Formula & Space group & System & Method & Computed energy gap [eV] & experiment \\
\hline
tetragonal MgO & P42/mnm, no. 136 & -1% uniaxial strain along [110] & HSE & 5.0 & unstrained MgO (Fm-3m): band gap 7.7 eV (approximate) \\
monoclinic Ca4Sr2TeSe2S3 & C2, no. 5 & - & HSE & 2.9 & - \\
Ga3AlSb2As2 & Amm2 & - & evGW@r²SCAN & 0.9 & - \\
Rb3SO4F & P-43m & - & HSE & 6.4 & - \\
WZ InP & - & +4.5% shear strain between [11-20] and [0001] & HLE16 & 1.2 & InP (P63mc): band gap 1.42 eV (nanostructure, 300 K, photoluminescence) \\
HfS3 & P21/m & +1% uniaxial strain along [100] & DD-RSH-CAM & 2.2 & unstrained HfS3 (monoclinic P2_1/m, P21/m): band gap 2.45 eV (single crystal, UV-VIS absorption) \\
tetragonal Ba4Ge3O10 & I4/mmm, no. 139 & - & HSE & 2.1 & - \\
orthorhombic PbTa5 & Cmmm, no. 65 & - & HSE & 0.0 & - \\
B3 BeTe & - & -2.25% uniaxial strain along [110] & GGA-PBEsol & 1.6 & unstrained BeTe (F-43m): band gap 2.8 eV (indirect) \\
trigonal Si3Ge2Sn & P3m1, no. 156 & - & HSE & 0.3 & - \\
trigonal Cd2CaP2 & P-3m1, no. 164 & - & DSH & 1.5 & band gap 1.58 eV (powder, photoluminescence) \\
tetragonal Al2GaN3 & I4/mmm, no. 139 & at 10 GPa & GLLB-SC & 4.8 & Al2GaN3 (alloy, P63mc): band gap 4.87 eV (film, optical transmittance and reflectance) \\